{"formula": "body-centered cubic V", "case": "16 GPa", "xc": "DFT-LDA", "D(E) averaged from about 0.2 eV below to about 0.2 eV above E_F [states/eV per atom]": 1.556, "average v_F [10⁵ m/s]": 4.540, "direction-averaged Drude plasma frequency [eV]": 9.384, "orientation-averaged ρλ product [10⁻¹⁶ Ω m²]": 3.059, "lab value": "V (Im-3m) at ambient pressure: plasma energy 5.16 eV (Drude fit by eye to infrared optical constants)"}